DFT results

formula & space group & functional & result & expt. \\
\hline
Zr(BO₃)F & Pmma & HSE06 & calculated least direct gap 5.56 eV; density 3.44 g/cm³; energy above competing phases 9 meV/atom & - \\
Ag₂HgI₄ & P2₁/m & r2SCAN & calculated band gap 1.23 eV & Ag2HgI4 (I-4): band gap 2.45 eV (nanostructure, diffuse reflectance) \\